First-principles data

Crystal & Symmetry & Case & lab value & Functional & Result \\
\hline
ordered Ga$_{0.875}$Al$_{0.125}$S & No. 156 & +1% [11$\bar{2}$0] uniaxial strain & - & r2SCAN+D3(BJ) & a-axis lattice constant 3.578 angstrom; c lattice constant 31.07 angstrom; density ρ 3.696 g/cm³; mean nearest-neighbour (NN) spacing 2.323 angstrom; d$_{min}$(S–first shell) 2.306 angstrom; distance from sulfur to the furthest atom in its first coordination sphere 2.336 angstrom \\
vanadium molybdenum niobium sulfide (VMoNbS$_6$) & No. 8 & under biaxial strain of -2% in the (001) plane & - & r2SCAN+D3(BJ) & a-axis lattice constant 16.39 angstrom; unit-cell parameter b 3.159 angstrom; c lattice constant 6.313 angstrom; density ρ 4.591 g/cm³; mean nearest-neighbour (NN) spacing 2.359 angstrom; d$_{min}$(Nb–first shell) 2.421 angstrom \\
Ba$_3$SiSe$_5$ & No. 140 & - & Ba3SiSe5 (orthorhombic, Pnma): density = 5.035 g/cm³ (calculated from X-ray cell) & DFT (r2SCAN) & a-axis lattice constant 8.800 angstrom; c lattice constant 14.19 angstrom; density ρ 5.047 g/cm³; mean nearest-neighbour (NN) spacing 2.733 angstrom \\
SrPb$_2$Br$_5$Cl & No. 8 & - & - & DFT (r2SCAN) & a-axis lattice constant 17.65 angstrom; unit-cell parameter b 4.586 angstrom; c lattice constant 7.775 angstrom; density ρ 4.951 g/cm³; mean nearest-neighbour (NN) spacing 2.989 angstrom; β (conventional cell) 93.03 degrees \\
cadmium telluride (CdTe) & - & - & a = 6.482 Å (zinc blende), density = 5.855 g/cm³ & DFT (r2SCAN) & a-axis lattice constant 6.558 angstrom; density ρ 5.654 g/cm³; mean nearest-neighbour (NN) spacing 2.839 angstrom; mean bond length at the Cd site for 4-fold coordination 2.839 angstrom \\
AlB2-type MgB$_2$ & No. 191 & - & a = 3.086, c = 3.525 Å (hexagonal, polycrystal, powder XRD), density = 2.57 g/cm³ & DFT (r2SCAN) & a-axis lattice constant 3.066 angstrom; c lattice constant 3.519 angstrom; density ρ 2.662 g/cm³; mean nearest-neighbour (NN) spacing 2.012 angstrom; d$_{min}$(Mg–first shell) 2.496 angstrom; distance from magnesium to the furthest atom in its first coordination sphere 2.496 angstrom \\
CaAg3Ga2 & Cmmm & - & - & DFT (r2SCAN) & a-axis lattice constant 5.301 angstrom; unit-cell parameter b 9.751 angstrom; c lattice constant 4.519 angstrom; density ρ 7.154 g/cm³; mean nearest-neighbour (NN) spacing 2.776 angstrom; d$_{min}$(Ag–first shell) 2.715 angstrom \\
TaOsFeZn & Imm2 & - & - & DFT (PBEsol) & a-axis lattice constant 4.268 angstrom; unit-cell parameter b 4.268 angstrom; c lattice constant 6.032 angstrom; density ρ 14.88 g/cm³; mean nearest-neighbour (NN) spacing 2.613 angstrom; mean bond length at the Os site for 8-fold coordination 2.613 angstrom \\
1T-NbSe$_2$ & - & - & a = 3.53, c = 6.29 Å (CdI2 type, listed with 1050 C); NbSe2 (P63/mmc): density = 6.3 g/cm³ & r2SCAN+D3(BJ) & a-axis lattice constant 3.482 angstrom; c lattice constant 6.255 angstrom; density ρ 6.341 g/cm³; mean nearest-neighbour (NN) spacing 2.599 angstrom; mean bond length at the Se site for 3-fold coordination 2.599 angstrom \\
4H-SnS$_2$ & - & - & a = 3.645 Å (4H); SnS2 (P-3m1): density = 4.5 g/cm³ (288 to 298 K) & r2SCAN+D3(BJ) & a-axis lattice constant 3.659 angstrom; c lattice constant 11.90 angstrom; density ρ 4.401 g/cm³; mean nearest-neighbour (NN) spacing 2.569 angstrom; d$_{min}$(Sn–first shell) 2.568 angstrom; distance from tin to the furthest atom in its first coordination sphere 2.569 angstrom \\
SiO$_2$ & No. 182 & - & a = 5.01 Å (β-tridymite (intermediate)); SiO2 (amorphous, fused quartz glass): density = 2.2 g/cm³ (293 K) & hybrid DFT (HSE06) & a-axis lattice constant 5.079 angstrom; c lattice constant 8.555 angstrom; density ρ 2.088 g/cm³; mean nearest-neighbour (NN) spacing 1.605 angstrom; mean bond length at the Si site for 4-fold coordination 1.607 angstrom \\
MgYAu$_2$Cd$_2$ intermetallic & No. 164 & under biaxial strain of +1% in the (0001) plane & - & DFT (r2SCAN) & a-axis lattice constant 4.773 angstrom; c lattice constant 6.510 angstrom; density ρ 9.464 g/cm³; mean nearest-neighbour (NN) spacing 2.892 angstrom; d$_{min}$(Cd–first shell) 2.766 angstrom; distance from cadmium to the furthest atom in its first coordination sphere 3.472 angstrom \\
nickel sulfide (Ni$_3$S) & No. 63 & - & - & DFT (r2SCAN) & a-axis lattice constant 6.667 angstrom; unit-cell parameter b 4.940 angstrom; c lattice constant 5.657 angstrom; density ρ 7.421 g/cm³; mean nearest-neighbour (NN) spacing 2.143 angstrom; d$_{min}$(Ni–first shell) 2.128 angstrom \\
NbRuNiCu intermetallic & No. 47 & - & - & DFT (PBEsol) & a-axis lattice constant 3.511 angstrom; unit-cell parameter b 3.746 angstrom; c lattice constant 3.957 angstrom; density ρ 10.09 g/cm³; mean nearest-neighbour (NN) spacing 2.567 angstrom \\
lithium oxide (LiO) & No. 136 & at 20 GPa & LiO (hexagonal, P63/mmc) at ambient pressure: density = 2.31 g/cm³ (298 K) & hybrid DFT (HSE06) & a-axis lattice constant 4.015 angstrom; c lattice constant 3.571 angstrom; density ρ 2.646 g/cm³; mean nearest-neighbour (NN) spacing 1.653 angstrom; d$_{min}$(O–first shell) 1.484 angstrom; distance from oxygen to the furthest atom in its first coordination sphere 1.484 angstrom \\
ordered Sn$_{0.25}$Si$_{0.75}$ & No. 166 & under biaxial strain of +1.5% in the (0001) plane & - & DFT (r2SCAN) & a-axis lattice constant 4.107 angstrom; c lattice constant 39.60 angstrom; density ρ 3.496 g/cm³; mean nearest-neighbour (NN) spacing 2.430 angstrom; d$_{min}$(Si–first shell) 2.349 angstrom; distance from silicon to the furthest atom in its first coordination sphere 2.608 angstrom \\
Sc2TeS & R3m & - & - & DFT (r2SCAN) & a-axis lattice constant 3.808 angstrom; c lattice constant 20.17 angstrom; density ρ 4.907 g/cm³; mean nearest-neighbour (NN) spacing 2.675 angstrom \\
Mn$_2$CoAl intermetallic & No. 99 & - & - & DFT (r2SCAN) & a-axis lattice constant 2.956 angstrom; c lattice constant 5.908 angstrom; density ρ 6.299 g/cm³; mean nearest-neighbour (NN) spacing 2.519 angstrom \\
magnesium nickel nitride (Mg$_2$NiN$_2$) & No. 12 & - & - & DFT (r2SCAN) & a-axis lattice constant 10.41 angstrom; unit-cell parameter b 4.104 angstrom; c lattice constant 6.675 angstrom; density ρ 3.742 g/cm³; mean nearest-neighbour (NN) spacing 1.924 angstrom; β (conventional cell) 122.6 degrees \\
monoclinic InSe & - & - & InSe (phase not stated): density = 5.55 g/cm³ & r2SCAN+D3(BJ) & a-axis lattice constant 11.72 angstrom; unit-cell parameter b 4.104 angstrom; density ρ 5.990 g/cm³; mean nearest-neighbour (NN) spacing 2.677 angstrom; β (conventional cell) 110.3 degrees; d$_{min}$(Se–first shell) 2.677 angstrom \\
ordered Mo$_{1.5}$W$_{0.5}$N & No. 25 & - & - & DFT (r2SCAN) & a-axis lattice constant 2.876 angstrom; unit-cell parameter b 4.191 angstrom; c lattice constant 5.964 angstrom; density ρ 11.54 g/cm³; mean nearest-neighbour (NN) spacing 2.118 angstrom; d$_{min}$(N–first shell) 2.111 angstrom \\
barium aluminum gallium selenide (BaAlGaSe$_4$) & No. 40 & - & - & DFT (r2SCAN) & a-axis lattice constant 11.48 angstrom; unit-cell parameter b 11.44 angstrom; c lattice constant 6.251 angstrom; density ρ 4.449 g/cm³; mean nearest-neighbour (NN) spacing 2.540 angstrom \\
Ga$_4$PAsSb$_2$ & No. 160 & - & - & DFT (r2SCAN) & a-axis lattice constant 4.138 angstrom; c lattice constant 40.63 angstrom; density ρ 5.194 g/cm³; mean nearest-neighbour (NN) spacing 2.473 angstrom; d$_{min}$(Sb–first shell) 2.581 angstrom; distance from antimony to the furthest atom in its first coordination sphere 2.653 angstrom \\
MgGeN$_2$ & No. 156 & -1% [0001] uniaxial strain & unstrained MgGeN2 (Pna21): density = 4.41 g/cm³ (X-ray density, X-ray powder diffraction) & DFT (r2SCAN) & a-axis lattice constant 3.215 angstrom; c lattice constant 5.299 angstrom; density ρ 4.375 g/cm³; mean nearest-neighbour (NN) spacing 1.871 angstrom; d$_{min}$(N–first shell) 1.755 angstrom; distance from nitrogen to the furthest atom in its first coordination sphere 2.127 angstrom \\
Ti$_2$TaMo$_3$ intermetallic & No. 6 & - & - & DFT (r2SCAN) & a-axis lattice constant 4.383 angstrom; unit-cell parameter b 3.203 angstrom; c lattice constant 7.252 angstrom; density ρ 9.657 g/cm³; mean nearest-neighbour (NN) spacing 2.716 angstrom; mean bond length at the Ta site for 14-fold coordination 2.950 angstrom \\
Zn$_2$Ge$_3$O$_8$ & No. 12 & - & Zn2Ge3O8 (ordered spinel, P4332): density = 5.72 g/cm³ (X-ray density) & DFT (r2SCAN) & a-axis lattice constant 9.795 angstrom; unit-cell parameter b 5.693 angstrom; c lattice constant 4.926 angstrom; density ρ 5.880 g/cm³; mean nearest-neighbour (NN) spacing 1.888 angstrom; β (conventional cell) 101.5 degrees \\
Sc3InN4 & Pm-3m & -2% uniaxial strain along [111] & - & DFT (r2SCAN) & a-axis lattice constant 4.536 angstrom; density ρ 5.442 g/cm³; mean nearest-neighbour (NN) spacing 2.268 angstrom; d$_{min}$(N–first shell) 2.268 angstrom; distance from nitrogen to the furthest atom in its first coordination sphere 2.268 angstrom; strain averaged over the two transverse directions 0.402 % \\
BaCaF2 & R-3m & - & - & DFT (r2SCAN) & a-axis lattice constant 4.383 angstrom; c lattice constant 18.97 angstrom; density ρ 3.400 g/cm³; mean nearest-neighbour (NN) spacing 2.366 angstrom \\
Ba2Al & I4/mmm & - & - & DFT (PBEsol) & a-axis lattice constant 4.151 angstrom; c lattice constant 14.36 angstrom; density ρ 4.048 g/cm³; mean nearest-neighbour (NN) spacing 3.469 angstrom \\
InAl$_4$AsSb$_4$ & No. 160 & -1.5% [11$\bar{2}$0] uniaxial strain & - & DFT (r2SCAN) & a-axis lattice constant 4.351 angstrom; c lattice constant 53.52 angstrom; density ρ 4.501 g/cm³; mean nearest-neighbour (NN) spacing 2.620 angstrom; d$_{min}$(Sb–first shell) 2.653 angstrom; distance from antimony to the furthest atom in its first coordination sphere 2.815 angstrom \\
cadmium mercury zinc selenide (CdHgZn$_2$Se$_4$) & No. 156 & - & - & hybrid DFT (HSE06) & a-axis lattice constant 4.180 angstrom; c lattice constant 13.82 angstrom; density ρ 6.032 g/cm³; mean nearest-neighbour (NN) spacing 2.538 angstrom; d$_{min}$(Cd–first shell) 2.618 angstrom; distance from cadmium to the furthest atom in its first coordination sphere 2.645 angstrom \\
CsKPdCl4 & Pmmm & +3% biaxial strain in the (001) plane & - & DFT (r2SCAN) & a-axis lattice constant 4.430 angstrom; unit-cell parameter b 7.254 angstrom; c lattice constant 7.590 angstrom; density ρ 2.861 g/cm³; mean nearest-neighbour (NN) spacing 2.646 angstrom; d$_{min}$(Pd–first shell) 2.325 angstrom \\